{"formula": "epsilon-indium(II) selenide", "case": "(0001) in-plane biaxial strain of -1.2%", "xc": "r²SCAN+D3(BJ)", "a-axis length [angstrom]": 3.975, "unit-cell edge length c [angstrom]": 17.02, "volumetric mass density [g/cc]": 5.526, "average distance from each atom to its closest neighbor [angstrom]": 2.633, "minimum first-shell distance around In [angstrom]": 2.633, "d_max from In to its first coordination shell [angstrom]": 2.784, "experimental value": "unstrained InSe (P-6m2): a = 4.005, c = 16.64 Å (X-ray diffraction); unstrained InSe (phase not stated): density = 5.55 g/cm³"}
{"formula": "SnGe2N4", "sg": "Imma", "xc": "DFT (r2SCAN)", "a-axis length [angstrom]": 6.002, "b lattice parameter [angstrom]": 6.043, "unit-cell edge length c [angstrom]": 8.491, "volumetric mass density [g/cc]": 6.902, "average distance from each atom to its closest neighbor [angstrom]": 1.958, "minimum first-shell distance around N [angstrom]": 1.883}
{"formula": "ScInAl2N4", "sg": "P2/m", "xc": "DFT (r2SCAN)", "a-axis length [angstrom]": 5.258, "b lattice parameter [angstrom]": 3.062, "unit-cell edge length c [angstrom]": 5.333, "volumetric mass density [g/cc]": 5.524, "average distance from each atom to its closest neighbor [angstrom]": 2.112, "∠(a, c) of the conventional cell [deg]": 109.2}
{"formula": "Nb3Fe2Pd", "sg": "P4/mmm", "xc": "DFT (r2SCAN)", "remark": "doubtful: the cells may be in different spin or electronic states, so their differences needn't come from the stated change", "a-axis length [angstrom]": 2.960, "unit-cell edge length c [angstrom]": 10.40, "average distance from each atom to its closest neighbor [angstrom]": 2.681}
{"formula": "Mg2ZrCu", "sg": "I4/mmm", "xc": "DFT (r2SCAN)", "a-axis length [angstrom]": 4.455, "unit-cell edge length c [angstrom]": 15.43, "volumetric mass density [g/cc]": 4.411, "average distance from each atom to its closest neighbor [angstrom]": 2.829}
{"formula": "vanadium diantimonide (VSb2)", "sg": "I4/mcm", "case": "(110) in-plane biaxial strain of -3%", "xc": "DFT (r2SCAN)", "a-axis length [angstrom]": 6.525, "unit-cell edge length c [angstrom]": 5.409, "volumetric mass density [g/cc]": 8.502, "average distance from each atom to its closest neighbor [angstrom]": 2.773, "minimum first-shell distance around V [angstrom]": 2.705, "d_max from V to its first coordination shell [angstrom]": 2.845, "experimental value": "unstrained VSb2 (CuAl2 type, I4/mcm): a = 6.555, c = 5.635 Å"}
{"formula": "SrPd2Sn2", "sg": "P-1", "xc": "DFT-PBEsol", "a-axis length [angstrom]": 4.772, "b lattice parameter [angstrom]": 4.760, "unit-cell edge length c [angstrom]": 6.275, "volumetric mass density [g/cc]": 7.666, "average distance from each atom to its closest neighbor [angstrom]": 2.763, "avg. distance from Sr to its 18 NNs [angstrom]": 3.614}
{"formula": "Ag3Al5", "sg": "P-6m2", "xc": "DFT (r2SCAN)", "a-axis length [angstrom]": 2.880, "unit-cell edge length c [angstrom]": 18.25, "volumetric mass density [g/cc]": 5.810, "average distance from each atom to its closest neighbor [angstrom]": 2.813}
{"formula": "Pb3SnSSe3", "sg": "Cm", "xc": "hybrid DFT (HSE06)", "a-axis length [angstrom]": 14.32, "b lattice parameter [angstrom]": 4.298, "unit-cell edge length c [angstrom]": 7.472, "volumetric mass density [g/cc]": 7.392, "average distance from each atom to its closest neighbor [angstrom]": 2.911, "∠(a, c) of the conventional cell [deg]": 99.57}
{"formula": "AgCuAl2O4", "sg": "P-6m2", "xc": "DFT (r2SCAN)", "a-axis length [angstrom]": 2.863, "unit-cell edge length c [angstrom]": 11.78, "volumetric mass density [g/cc]": 5.747, "average distance from each atom to its closest neighbor [angstrom]": 1.918, "minimum first-shell distance around O [angstrom]": 1.865, "d_max from O to its first coordination shell [angstrom]": 2.111}
{"formula": "MgZn2In2Se6", "sg": "P1", "xc": "hybrid DFT (HSE06)", "a-axis length [angstrom]": 7.122, "b lattice parameter [angstrom]": 7.122, "unit-cell edge length c [angstrom]": 7.830, "volumetric mass density [g/cc]": 4.836, "average distance from each atom to its closest neighbor [angstrom]": 2.501, "minimum first-shell distance around Zn [angstrom]": 2.394}
{"formula": "ordered Si0.5Ge0.25Sn0.25", "sg": "Cm", "case": "-1% [010] uniaxial strain", "xc": "DFT (r2SCAN)", "a-axis length [angstrom]": 14.75, "b lattice parameter [angstrom]": 4.041, "unit-cell edge length c [angstrom]": 6.717, "volumetric mass density [g/cc]": 4.133, "average distance from each atom to its closest neighbor [angstrom]": 2.439, "minimum first-shell distance around Si [angstrom]": 2.364}
{"formula": "GaBiO4", "sg": "Cmmm", "xc": "DFT (r2SCAN)", "a-axis length [angstrom]": 6.554, "b lattice parameter [angstrom]": 6.685, "unit-cell edge length c [angstrom]": 3.218, "volumetric mass density [g/cc]": 8.072, "average distance from each atom to its closest neighbor [angstrom]": 2.000}
{"formula": "InAl4P4As", "sg": "R3m", "xc": "DFT (r2SCAN)", "a-axis length [angstrom]": 3.960, "unit-cell edge length c [angstrom]": 48.57, "volumetric mass density [g/cc]": 3.184, "average distance from each atom to its closest neighbor [angstrom]": 2.395, "minimum first-shell distance around In [angstrom]": 2.490, "d_max from In to its first coordination shell [angstrom]": 2.554}
{"formula": "K2HfNbO6", "sg": "Fm-3m", "xc": "DFT (r2SCAN)", "a-axis length [angstrom]": 8.145, "volumetric mass density [g/cc]": 5.478, "average distance from each atom to its closest neighbor [angstrom]": 2.177}
{"formula": "SrCu2SiS4", "sg": "I-42m", "case": "(001) in-plane biaxial strain of +2.4%", "xc": "DFT (r2SCAN)", "a-axis length [angstrom]": 6.357, "unit-cell edge length c [angstrom]": 7.868, "volumetric mass density [g/cc]": 3.876, "average distance from each atom to its closest neighbor [angstrom]": 2.315, "minimum first-shell distance around S [angstrom]": 2.134, "d_max from S to its first coordination shell [angstrom]": 2.417, "experimental value": "unstrained SrCu2SiS4 (phase not stated): density = 3.825 g/cm³ (X-ray density, trigonal)"}
{"formula": "AuAg", "sg": "Pmmn", "xc": "DFT (r2SCAN)", "a-axis length [angstrom]": 2.927, "b lattice parameter [angstrom]": 4.782, "unit-cell edge length c [angstrom]": 4.989, "volumetric mass density [g/cc]": 14.50, "average distance from each atom to its closest neighbor [angstrom]": 2.886}
{"formula": "Al3P2As", "sg": "P3m1", "case": "under 2 GPa", "xc": "DFT (r2SCAN)", "a-axis length [angstrom]": 3.888, "unit-cell edge length c [angstrom]": 9.524, "volumetric mass density [g/cc]": 2.901, "average distance from each atom to its closest neighbor [angstrom]": 2.365, "minimum first-shell distance around As [angstrom]": 2.405, "d_max from As to its first coordination shell [angstrom]": 2.433}
{"formula": "In4Ga2As3Sb3", "sg": "P3m1", "case": "-1% [1-100] uniaxial strain", "xc": "DFT (r2SCAN)", "a-axis length [angstrom]": 4.354, "unit-cell edge length c [angstrom]": 21.61, "volumetric mass density [g/cc]": 5.528, "average distance from each atom to its closest neighbor [angstrom]": 2.636, "minimum first-shell distance around As [angstrom]": 2.470, "d_max from As to its first coordination shell [angstrom]": 2.671}
{"formula": "Ag2ZnSnTe4", "sg": "I-4", "xc": "DFT (r2SCAN)", "a-axis length [angstrom]": 6.429, "unit-cell edge length c [angstrom]": 12.46, "volumetric mass density [g/cc]": 5.869, "average distance from each atom to its closest neighbor [angstrom]": 2.704, "minimum first-shell distance around Te [angstrom]": 2.652, "d_max from Te to its first coordination shell [angstrom]": 2.798}
{"formula": "InGaPSb", "sg": "P3m1", "case": "(0001) in-plane biaxial strain of -1%", "xc": "DFT (r2SCAN)", "a-axis length [angstrom]": 4.182, "unit-cell edge length c [angstrom]": 7.123, "volumetric mass density [g/cc]": 5.191, "average distance from each atom to its closest neighbor [angstrom]": 2.553, "minimum first-shell distance around In [angstrom]": 2.549, "d_max from In to its first coordination shell [angstrom]": 2.721}
{"formula": "ordered MoS0.25Te1.75", "sg": "P3m1", "case": "-1% [0001] uniaxial strain", "xc": "r²SCAN+rVV10", "a-axis length [angstrom]": 3.497, "unit-cell edge length c [angstrom]": 27.62, "volumetric mass density [g/cc]": 7.431, "average distance from each atom to its closest neighbor [angstrom]": 2.671, "minimum first-shell distance around S [angstrom]": 2.467, "d_max from S to its first coordination shell [angstrom]": 2.467}
{"formula": "Na2MnSnS4", "sg": "I-4", "case": "+1% biaxial strain in the (001) plane", "xc": "hybrid DFT (HSE06)", "a-axis length [angstrom]": 6.438, "unit-cell edge length c [angstrom]": 10.02, "volumetric mass density [g/cc]": 2.783, "average distance from each atom to its closest neighbor [angstrom]": 2.504, "minimum first-shell distance around Sn [angstrom]": 2.399, "d_max from Sn to its first coordination shell [angstrom]": 2.399}
{"formula": "Mg3NBi", "sg": "Pm-3m", "case": "at 10 GPa", "xc": "DFT (r2SCAN)", "a-axis length [angstrom]": 4.245, "volumetric mass density [g/cc]": 6.424, "average distance from each atom to its closest neighbor [angstrom]": 2.298, "minimum first-shell distance around Bi [angstrom]": 3.002, "d_max from Bi to its first coordination shell [angstrom]": 3.002, "ΔV/V0 [%]": -9.438}
{"formula": "ordered Mg0.5Zn0.5O", "sg": "P3m1", "xc": "DFT (r2SCAN)", "a-axis length [angstrom]": 3.262, "unit-cell edge length c [angstrom]": 5.131, "volumetric mass density [g/cc]": 4.274, "average distance from each atom to its closest neighbor [angstrom]": 1.971, "minimum first-shell distance around Zn [angstrom]": 1.982, "d_max from Zn to its first coordination shell [angstrom]": 1.984}
{"formula": "NbCo2B2", "sg": "Fmmm", "xc": "DFT (r2SCAN)", "a-axis length [angstrom]": 4.755, "b lattice parameter [angstrom]": 4.758, "unit-cell edge length c [angstrom]": 8.439, "volumetric mass density [g/cc]": 8.085, "average distance from each atom to its closest neighbor [angstrom]": 2.074, "avg. distance from Nb to its 16 NNs [angstrom]": 2.625}
{"formula": "In2SnPb", "sg": "I-4m2", "case": "-2% [010] uniaxial strain", "xc": "DFT (r2SCAN)", "a-axis length [angstrom]": 4.994, "unit-cell edge length c [angstrom]": 8.970, "volumetric mass density [g/cc]": 8.252, "average distance from each atom to its closest neighbor [angstrom]": 3.356, "minimum first-shell distance around In [angstrom]": 3.356, "d_max from In to its first coordination shell [angstrom]": 3.588}
{"formula": "orthorhombic tricopper germanide", "case": "(010) in-plane biaxial strain of +3%", "xc": "DFT (r2SCAN)", "a-axis length [angstrom]": 4.304, "b lattice parameter [angstrom]": 5.088, "unit-cell edge length c [angstrom]": 4.657, "volumetric mass density [g/cc]": 8.574, "average distance from each atom to its closest neighbor [angstrom]": 2.538, "minimum first-shell distance around Ge [angstrom]": 2.544, "experimental value": "Cu3Ge (Pmmn): a = 4.2 Å (on the paper's own axes)"}
{"formula": "LaAlSe2", "sg": "Pmn21", "xc": "hybrid DFT (HSE06)", "a-axis length [angstrom]": 4.153, "b lattice parameter [angstrom]": 7.836, "unit-cell edge length c [angstrom]": 5.955, "volumetric mass density [g/cc]": 5.550, "average distance from each atom to its closest neighbor [angstrom]": 2.693, "average Se nearest-neighbor distance [angstrom]": 2.607}
{"formula": "CaPdAg4", "sg": "F-43m", "case": "-1% biaxial strain in the (111) plane", "xc": "DFT (r2SCAN)", "a-axis length [angstrom]": 7.697, "volumetric mass density [g/cc]": 8.421, "average distance from each atom to its closest neighbor [angstrom]": 2.860, "minimum first-shell distance around Ca [angstrom]": 3.171, "d_max from Ca to its first coordination shell [angstrom]": 3.373, "εzz (z normal to the (111) plane) [%]": 0.937}
{"formula": "Mg2SeTe", "sg": "P3m1", "case": "-0.5% biaxial strain in the (0001) plane", "xc": "DFT (r2SCAN)", "a-axis length [angstrom]": 4.369, "unit-cell edge length c [angstrom]": 7.166, "volumetric mass density [g/cc]": 3.577, "average distance from each atom to its closest neighbor [angstrom]": 2.627, "minimum first-shell distance around Te [angstrom]": 2.739, "d_max from Te to its first coordination shell [angstrom]": 2.800}
{"formula": "EuGe2-type barium silicide", "case": "under 2 GPa", "xc": "DFT (r2SCAN)", "a-axis length [angstrom]": 4.021, "unit-cell edge length c [angstrom]": 5.284, "volumetric mass density [g/cc]": 4.343, "average distance from each atom to its closest neighbor [angstrom]": 2.700, "minimum first-shell distance around Ba [angstrom]": 3.281, "d_max from Ba to its first coordination shell [angstrom]": 3.281, "experimental value": "BaSi2 (P-3m1) at ambient pressure: a = 4.065, c = 5.347 Å (polycrystal, powder XRD); BaSi2 (high-pressure form, EuGe2 type, P-3m1): density = 4.26 g/cm³"}